Calculated properties

Within DFT-PBEsol, a neutral Hf vacancy in Hf2Pd [I4/mmm] (27-atom cell, Hf-rich) is found to have an E<sub>f</sub> of 3.49 eV.
Within MACE-MPA-0 (machine-learned potential), titanium replacing tantalum (Ti<sub>Ta</sub>) in rhombohedral TaRu [R-3m] (1 in 16) is found to have a ΔE<sub>sub</sub> of -0.55 eV.
Within rev-vdW-DF2, a neutral antimony antisite on the germanium site (Sb<sub>Ge</sub>) in rhombohedral GeBiSbS<sub>4</sub> [R3m] (28-atom cell) is found to have an average nearest-neighbor outward relaxation at the defect site of 0.036 Å and a largest displacement magnitude among host-lattice atoms of 0.077 Å.
Within PET-OMAD-S+D3(BJ) (machine-learned potential), a sheet of Ga4Se3S [Cm] (2 layers) is found to have a cleavage energy E<sub>cl</sub> of 0.49 J/m2.
Within WC, a thin (0001)-oriented layer of Ti<sub>3</sub>Pb (about 10 Å thick) (remark: doubtful: a missing or small moment may come from starting with too little spin, or none) is found to have an electronic DOS in a window of about ±0.2 eV centered on the Fermi energy of 1.546 states/eV per atom.
Within DFT-PBE, monoclinic TiPt<sub>3</sub>Si<sub>4</sub> [Pm] is found to have an electronic DOS in a window of about ±0.4 eV centered on the Fermi energy of 0.505 states/eV per atom.
tetragonal SnCuO<sub>2</sub> [P4mm] was studied in r2SCAN+D3(BJ), where its volume per atom equals 16.0 Å³/atom.
As measured, Ta (Im-3m) has a volume of 18.06 Å³/atom (diffraction). Within DFT-PBEsol, cubic Ta [Im-3m] is found to have a volume per atom of 17.7 Å³/atom.
A neutral interstitial hydrogen atom (H<sub>i</sub>) in trigonal Sr<sub>2</sub>CaF<sub>6</sub> [P-3m1] (36-atom cell) was studied in PW91 (remark: doubtful), where its theoretical maximum bandgap in the neighbourhood of the Fermi energy equals 3.608 eV.
Within PBE+D3, a neutral missing silicon atom (V<sub>Si</sub>) (site 2 of 2) in monoclinic ordered Ge<sub>0.25</sub>Si<sub>0.75</sub>O<sub>2</sub> [C2/m] (36-atom cell) (remark: doubtful: the moment doesn't fit the electron count, so bands are partly filled on this k-mesh) is found to have a net spin magnetisation per cell of 3.397 μ_B and a largest on-site spin moment of 0.319 μ_B.
the monoclinic LaLuO<sub>3</sub>(100) surface [P2<sub>1</sub>/m] (11.9 Å film) was studied in DFT-r2SCAN, where its E<sub>surf</sub> equals 0.84 J/m2.
As measured, ZrN (Fm-3m) has a volume of 11.99 Å³/atom (diffraction). rock-salt ZrN [Fm-3m] was studied in SevenNet-l3i5 (machine-learned potential), where its volume per atom equals 12.3 Å³/atom.
Cl substituting for Se (site 3 of 6) in HgZn5Se6 [Pm] (8.33% Cl) was studied in DFT-r2SCAN, where its lattice parameter a equals 7.120 Å, its unit-cell parameter b equals 4.077 Å, its c-axis lattice parameter equals 10.06 Å, its average distance from the dopant site to its 4 nearest neighbors equals 2.676 Å and its volume change per atom equals 2.334 %.
Within DFT-PBE, a two-dimensional structure of GeSb<sub>2</sub>Se<sub>2</sub>Te<sub>2</sub> is found to have a lattice parameter a of 4.143 Å and a vertical height h between the lowest and highest atoms of 10.79 Å.
trigonal TaSi<sub>2</sub>C<sub>3</sub> [P3m1] was studied in DFT-PBEsol, where its lattice parameter a equals 3.163 Å and its c-axis lattice parameter equals 15.98 Å.
Hafnium replacing titanium (Hf<sub>Ti</sub>) (site 1 of 3) in monoclinic ordered Zr<sub>0.25</sub>Ti<sub>0.75</sub>O<sub>2</sub> [Pm] (1 in 6) was studied in DFT-PBEsol, where its theoretical maximum bandgap in the neighbourhood of the Fermi energy equals 2.820 eV and its theoretical electronic gap between occupied and empty levels equals 2.820 eV.
Within SevenNet-0 (machine-learned potential), nitrogen replacing oxygen (N<sub>O</sub>) (next to 1 Ir) in tetragonal Ba<sub>2</sub>IrO<sub>4</sub> [I4/mmm] (1 in 20) is found to have a ΔE<sub>sub</sub> of 3.79 eV.
Within r2SCAN+SOC, YRu2P2 [I4/mmm] is found to have an electronic DOS in a window of about ±0.2 eV centered on the Fermi energy of 0.342 states/eV per atom.
Within PET-MAD-S 1.6 (machine-learned potential), monoclinic ordered NbPSe<sub>0.25</sub>S<sub>0.75</sub> [C2] is found to have a transverse sound velocity v<sub>t</sub> of the polycrystalline aggregate of 3.460 km s⁻¹ and an elastic Debye temperature θ<sub>D</sub> of 450.3 K.
In experiments on SiRu (phase not stated), the formation enthalpy is -84.5 kJ/mol (298 K). B2 SiRu was studied in PET-OMat-S (machine-learned potential), where its formation enthalpy equals -0.62 eV/atom.
the monoclinic Pt<sub>2</sub>AuAg(010) surface [C2/m] (5.6 Å film) was studied in DFT-PBEsol, where its mean NN distance equals 2.699 Å, its height difference between the highest and lowest nuclei in the film equals 4.385 Å and its shortest nearest-neighbor distance equals 2.656 Å.
Within DFT-r2SCAN, the cubic LiAlH<sub>4</sub>(110) surface [P-43m] (5.7 Å film) is found to have a theoretical bandgap energy of 5.13 eV.
cubic MoCoSi [F-43m] was studied in DFT-PBE (remark: doubtful), where its spin polarisation near the Fermi level equals 53.21 %.
Within rVV10, germanium replacing silicon (Ge<sub>Si</sub>) (next to 2 Hf, 3 Mo, 6 Si and 1 Ti) in orthorhombic ordered Hf<sub>0.5</sub>Ti<sub>0.5</sub>MoSi<sub>2</sub> [Pmm2] (12.5% Ge) is found to have an electronic DOS in a window of about ±0.4 eV centered on the Fermi energy of 0.612 states/eV per atom.